Computed values

Crystal  Space group  Case  Theory  Remark  Result  observed
PtPd2Ni3Si3  Pm  -2% biaxial strain in the (001) plane  DFT (PBEsol)  -  density of states within about 0.2 eV of the Fermi energy 0.219 states/eV per atom  -
monoclinic ordered Zr0.5Ti0.5Se2  P2/m, #10  ε_biax = -0.5% in the (100) plane  PBE+D3(BJ)  -  density of states within about 0.2 eV of the Fermi energy 0.222 states/eV per atom; strain-induced change in total energy 0.530 meV atom⁻¹; mean in-plane stress (negative in compression) -0.648 GPa  -
rhombohedral Pd2Ni3  R-3m, #166  -  DFT (PBEsol)  -  density of states within about 0.2 eV of the Fermi energy 1.715 states/eV per atom; spin polarisation in the vicinity of the Fermi level -77.76 %; maximum atom-resolved spin moment 0.840 μB  -
rhombohedral K2Br3  R-3c, #167  P = 6 GPa  DFT (PBEsol)  doubtful  density of states within about 0.2 eV of the Fermi energy 0.479 states/eV per atom  -
hcp Co  P63/mmc  -  revPBE  -  density of states within about 0.2 eV of the Fermi energy 0.899 states/eV per atom; average Fermi velocity 3.274 10⁵ m/s; spin polarisation in the vicinity of the Fermi level -66.81 %; maximum atom-resolved spin moment 1.650 μB  ordered moment = 1.71 μB (powder, for Co)
cubic ThPt3  Pm-3m, #221  -  DFT-LDA  -  density of states within about 0.2 eV of the Fermi energy 0.544 states/eV per atom; average Fermi velocity 2.018 10⁵ m/s; G_VRH 55.78 GPa; VRH-averaged elastic modulus E 153.9 GPa; elastic constant C11 293.7 GPa; elastic constant C12 173.5 GPa  -
HfTaNb2N4  P4/mmm  -  WC  -  density of states within about 0.2 eV of the Fermi energy 0.430 states/eV per atom  -
orthorhombic Hf2VCN2  Imm2, #44  ε_biax = -1.5% in the (010) plane  WC  not the ground state; doubtful  density of states within about 0.2 eV of the Fermi energy 0.485 states/eV per atom  -
trigonal InGaPSb  P3m1, #156  -  WC  -  density of states within about 0.2 eV of the Fermi energy 0.170 states/eV per atom  -
trigonal Hf2MoN3  P-3m1, #164  -  DFT (PBEsol)  -  density of states within about 0.2 eV of the Fermi energy 0.439 states/eV per atom  -
monoclinic MnFeCo2Ni4  C2/m, #12  -3.6% uniaxial deformation along [001], cell otherwise fixed  DFT (PBE)  -  density of states within about 0.2 eV of the Fermi energy 1.012 states/eV per atom; spin polarisation in the vicinity of the Fermi level -2.70 %; maximum atom-resolved spin moment 2.735 μB  -
orthorhombic Ta2NbC3  Immm, #71  +3.6% [100]/[010] shear strain  DFT-LDA  -  density of states within about 0.2 eV of the Fermi energy 0.308 states/eV per atom; strain-induced change in total energy 7.869 meV atom⁻¹; stress in shear 6.601 GPa  -
Mo2Co  Fm-3m  -  DFT (PBE)  -  density of states within about 0.2 eV of the Fermi energy 1.297 states/eV per atom  -
orthorhombic PbSi3C2Ge2  Cmm2, #35  under uniaxial strain of -3% in the [001] direction  GFN1-xTB (tight binding)  -  density of states within about 0.2 eV of the Fermi energy 0.279 states/eV per atom; strain-induced change in total energy 5.578 meV atom⁻¹; uniaxial stress (+ tensile, − compressive) -3.187 GPa  -
trigonal ZrW2N3  P-3m1, #164  -  RPBE  -  density of states within about 0.2 eV of the Fermi energy 0.426 states/eV per atom  -
tetragonal Fe6Ga2C  P4/mmm, #123  ε_biax = -3.6% in the (100) plane  LDA (VWN)  -  density of states within about 0.2 eV of the Fermi energy 1.004 states/eV per atom; spin polarisation in the vicinity of the Fermi level -33.18 %; maximum atom-resolved spin moment 1.998 μB  -
trigonal Nb4BCS2  P-3m1, #164  -  DFT (r2SCAN)  -  density of states within about 0.2 eV of the Fermi energy 0.392 states/eV per atom  -
tetragonal Ba2VNbO6  P4/mmm, #123  -  DFT (r2SCAN)  -  density of states within about 0.2 eV of the Fermi energy 0.238 states/eV per atom; spin polarisation in the vicinity of the Fermi level 84.81 %  -
trigonal AuSbCl2I2  P3m1, #156  P = 3 GPa  r2SCAN+rVV10  -  density of states within about 0.2 eV of the Fermi energy 0.466 states/eV per atom  -
rhombohedral ordered Ge0.125Si0.875  R3, #146  ε_biax = -4.5% in the (0001) plane, all other strains zero  DFT (PBEsol)  -  density of states within about 0.2 eV of the Fermi energy 0.172 states/eV per atom; mean in-plane stress (negative in compression) -11.27 GPa  -
orthorhombic Li2ScTa  Pmm2, #25  under uniaxial strain of +0.75% in the [100] direction  DFT (PBEsol)  doubtful: the average over energy may be far from the value at the Fermi level itself, and can even change the other way  density of states within about 0.2 eV of the Fermi energy 0.803 states/eV per atom  -
CdTe  P63/mmc  -  DFT-LDA  doubtful  density of states within about 0.2 eV of the Fermi energy 0.210 states/eV per atom  -
monoclinic HfCoNi2Si4  Pm, #6  under uniaxial strain of +0.8% in the [100] direction  DFT (PBE)  -  density of states within about 0.2 eV of the Fermi energy 0.520 states/eV per atom; strain-induced change in total energy 0.356 meV atom⁻¹; uniaxial stress (+ tensile, − compressive) 1.151 GPa  -
TlIn3SbBi3  Amm2  +1.5% biaxial strain in the (001) plane  DFT-LDA  doubtful  density of states within about 0.2 eV of the Fermi energy 0.374 states/eV per atom  -